First-principles data

zinc-blende GaSb in F-43m, +2% biaxial strain in the (001) plane by DFT-r2SCAN (remark: without LO-TO splitting) -> top zone-centre optical mode 216 cm-1 [measured: GaSb (F-43m): highest zone-centre phonon = 226 cm⁻¹ (by Raman scattering, on a bulk sample)]